Calculated properties

- C3H15Cl3MnNO3P (P2_1, No. 4): r2SCAN+rVV10 volume 10.2 Å³/atom; vs measured: volume 10.66 Å³/atom (290 K, diffraction)
- FrVBr3 (P6_3/mmc, No. 194): r2SCAN+U+rVV10 volume 31.8 Å³/atom
- SrRh2SiP (I4mm, No. 107): DFT (r2SCAN) volume 17.5 Å³/atom
- Ag4PaF10 (I4/m, No. 87): DFT (r2SCAN) volume 14.7 Å³/atom
- Pr4SmN5 (I4, No. 79): DFT (r2SCAN) volume 17.4 Å³/atom
- MgZnMn4S8 (I-4m2): DFT (r2SCAN) volume 18.8 Å³/atom
- InGaHfF6 (C2, No. 5): DFT (r2SCAN) volume 19.8 Å³/atom
- CuF2 (Pbcn, No. 60): DFT (r2SCAN) volume 11.4 Å³/atom; vs measured: CuF2 (P21/c): volume 11.45 Å³/atom (diffraction)
- Rb2NaAlO3 (C2/m, No. 12): DFT (r2SCAN) volume 17.2 Å³/atom
- Ba2RhTeO6 (R-3m, No. 166): DFT (r2SCAN) volume 14.8 Å³/atom
- MgAu3Zn3 (R-3, No. 148): DFT (r2SCAN) volume 17.2 Å³/atom
- RbPb2CeCl8 (P2/m, No. 10): r2SCAN+U volume 34.1 Å³/atom